Simulation summary

Ag2CsKTe4Ti (space group #28) was studied in PET-OMat-S+D3(BJ) (machine-learned potential), where its formation energy equals -0.67 eV per atom.
Within PW91, CrN3Ti2(010) (space group #71) (4.2 Å thick) (remark: doubtful: it includes the strain energy of another functional's geometry) is found to have an E_surf of 1.19 J m⁻².
Within PBE+D3(BJ), barium silicide(11-20) (space group #191) (8.2 Å thick) is found to have a theoretical VBM–CBM gap of 0.00 eV. Experimentally, bulk BaSi2 (Pnma) has a band gap of 1.24 eV (diffuse reflectance).
Within PBE+D3(BJ), the (11-20) surface of In2GaAl2As5 (space group R3m) (8.3 Å film) is found to have a VBM depth below vacuum of 5.06 eV.
The Ge(Ga) defect (site 3 of 3) in AlGa3O6 (space group #146) (substituted fraction x = 1/12) was studied in DFT (PBEsol), where its unit cell dimension a equals 4.969 angstrom, its lattice constant c equals 13.39 angstrom, its doped-site bond distance d_avg, averaged over the 6 nearest neighbours equals 2.012 angstrom and its relative change in volume per atom equals 1.265 %.
A nanosheet of S2Se2SnTi (space group #10) (layer number N = 1) was studied in PBE+D3(BJ), where its workfunction equals 5.83 eV.
A sheet of InSbTe3 was studied in DFT (PBEsol) (remark: doubtful), where its electron affinity (EA) equals 4.59 eV.
Within r2SCAN meta-GGA, B4NP3 (space group #221) is found to have a density of states within about 0.4 eV of the Fermi energy of 0.277 states/eV per atom.
Within DFT (PBEsol), the Hg(In) defect (next to 1 P and 3 Sb) in In2PSb (space group #156) (substituted fraction x = 1/18) is found to have a unit cell dimension a of 4.341 angstrom, a lattice constant c of 7.269 angstrom, a doped-site bond distance d_avg, averaged over the 4 nearest neighbours of 2.683 angstrom and a relative change in volume per atom of -0.498 %.
Within MACE-MPA-0 (machine-learned potential), the neutral V(Hf) defect in a sheet of hafnium(IV) selenide (36-atom supercell at +1% equibiaxial in-plane strain, hafnium-rich environment) is found to have a formation energy of 6.06 eV.
The neutral Mg(Ge) defect in GeMg2O6Sn (space group #146) (40-atom host supercell, chemical potentials taken from the elemental phases) was studied in DFT (PBEsol) (remark: doubtful), where its formation energy equals 2.79 eV.
Within GLLB-SC, a nanosheet of alpha-gallium monotelluride (layer number N = 1) is found to have an electron effective mass of 0.32 m_0.
A sheet of Bi2Te2Se (space group R3m) (1 layer) was studied in PBE+D3(BJ), where its average distance from each atom to its closest neighbor equals 3.018 angstrom, its thickness excluding van der Waals radii equals 7.449 angstrom and its unit cell dimension a equals 4.274 angstrom.
Within DFT (PBEsol), C7Ge (space group #215) is found to have a compression modulus of 335 GPa.
The neutral V(Se) defect (next to 2 Bi and 4 Sb) in BiSb3Se3Te3 (space group #1) (30-atom host supercell, chemical potentials taken from the elemental phases) was studied in PET-MAD-S 1.6 (machine-learned potential) (remark: doubtful: it includes the strain energy of another functional's geometry), where its formation energy equals 1.91 eV.
Within PBE+D3, a nanosheet of BrClIn2O2 (space group #25) (2 monolayers) (remark: doubtful) is found to have a VBM depth below vacuum of 7.46 eV.
B2Ca3N6Zn3 (space group #107) was studied in MACE-MPA-0 (machine-learned potential), where its formation energy equals -0.55 eV per atom.
HfO8Ti3 (space group #12) was studied in GW (G0W0 from PBE), where its theoretical VBM–CBM gap equals 3.39 eV.
C14 ZrMn2 (space group P63/mmc) was studied in DFT (PBEsol), where its density of states within about 0.4 eV of the Fermi energy equals 1.277 states/eV per atom, its spin polarization near the Fermi level equals 12.76 % and its maximum local spin moment equals 0.870 μ_B.
Within DFT (PBE), the neutral Hf(Zr) defect (site 1 of 2) in HfO8Zr3 (space group #38) (24-atom host supercell, chemical potentials taken from the elemental phases) (remark: doubtful: it includes the strain energy of another functional's geometry) is found to have a formation energy of -0.18 eV.
Within PBE+D3(BJ), a nanosheet of alpha-tin(II) oxide (2 monolayers) is found to have an average distance from each atom to its closest neighbor of 2.248 angstrom, a thickness excluding van der Waals radii of 7.159 angstrom and a mean interlayer spacing ⟨d⟩ of 4.812 angstrom.
ScZr2C3 (space group I4/mmm) was studied in DFT (PBEsol), where its density of states within about 0.2 eV of the Fermi energy equals 0.319 states/eV per atom.
Al3PAsSb (space group P3m1) was studied in DFT (PBEsol), where its unit cell dimension a equals 4.077 angstrom and its lattice constant c equals 10.03 angstrom.
The (11-20) surface of BeTiB (space group P-6m2) (6.6 Å film) was studied in DFT (PBEsol), where its density of states within about 0.2 eV of the Fermi energy equals 0.770 states/eV per atom.